Formula, Symmetry, System, experiment, Theory, Remark, Result
euclase (AlBeHO5Si), -, -, -, HSEsol, -, C33 331 GPa; C44 109 GPa; C66 84.2 GPa
orthorhombic PdS2, Pbca, on the r2SCAN structure, band gap = 0.7 eV, B3LYP, it relaxed far from the starting structure, calculated energy gap 1.56 eV
B3Cr5, "I4/mcm, No. 140", -, -, rVV10, -, spin moment of chromium 0.00 μ_B
Ba3Er2P4S16, "Pbcn, No. 60", -, -, BLYP, -, formation energy -1.19 eV/atom
LiGdF4, I41/a, -, -, BLYP, -, spin moment of gadolinium 6.83 μ_B
Ag2RbS4Sb, "P3_221, No. 154", -, -, optB86b-vdW, -, calculated energy gap 0.53 eV
hcp Zn, "P6_3/mmc, No. 194", -, "a = 2.66, c = 4.937 Å (hcp)", r2SCAN, -, lattice parameter a 2.623 Å; length of lattice vector c 4.812 Å
Ba2O6WZn, "Fm-3m, No. 225", -, -, PBE+U, -, calculated Eg (direct) 3.28 eV
Bi2O6W, "Pca2_1, No. 29", structure from r2SCAN relaxation, -, G₀W₀@PBE, -, calculated Eg (direct) 3.58 eV
Au2K2S4Sn, "P-1, No. 2", -, -, HSE06, it relaxed far from the starting structure, formation energy -0.78 eV/atom
rock-salt CZr, "Fm-3m, No. 225", -, "volume = 12.98 Å³/atom (298 K, diffraction)", r2SCAN0, -, mean atomic volume 13.0 A^3/atom
α-NaFeO2-type BiKSe2, -, at the r2SCAN+rVV10 geometry, "BiKSe2 (alloy, Fm-3m): band gap = 0.84 eV (diffuse reflectance)", HSE06 with spin-orbit coupling, -, calculated Eg (direct) 1.47 eV
rock-salt OV, "Fm-3m, No. 225", -, volume = 8.74 Å³/atom (diffraction), BLYP, -, mean atomic volume 10.0 A^3/atom
BaO5Si2, "Pnma, No. 62", -, formation enthalpy = -585.5 kcal/mol (298 K), BLYP, -, formation energy -3.02 eV/atom
gamma-N4Si3, "Fd-3m, No. 227", -, "a = 7.732 Å (cubic spinel (c-N4Si3), 0 K, synchrotron x-ray powder diffraction)", r2SCANh, -, lattice parameter a 7.710 Å
OS6Sn2Sr2Zn, "P-42_1m, No. 113", -, "a = 9.664, c = 6.33 Å (tetragonal)", LAK, -, lattice parameter a 9.778 Å; length of lattice vector c 6.433 Å